| Compound | Symmetry | System | Theory | Calculated E_g [eV] | experiment |
|---|---|---|---|---|---|
| CsCl-type CoSi | - | +1% uniaxial strain along [001], other dimensions held | HSE06 | 0.00 | - |
| ordered YSc0.5In0.5N2 | Cmmm | - | DD-RSH-CAM | 1.93 | - |
| rhombohedral perovskite LaAlO3 | - | - | GW (G0W0@HSE06) | 5.69 | band gap = 5.6 eV (single crystal, optical measurement) |
| CdSe | R3m | -3% uniaxial strain along [1-100] | HSE06 | 1.44 | unstrained CdSe (phase not stated): band gap = 1.8 eV (bulk value) |
| SrMg2Ti2O7 | Imm2 | - | GW (G0W0@PBE) | 4.08 | - |
| CaAlAg4 | F-43m | - | rSCAN | 0.00 | - |
| HfVCN | Pmn21 | - | LDA | 0.00 | - |
| SrNiSeO6 | P312 | at 6 GPa | HSE06 | 3.19 | - |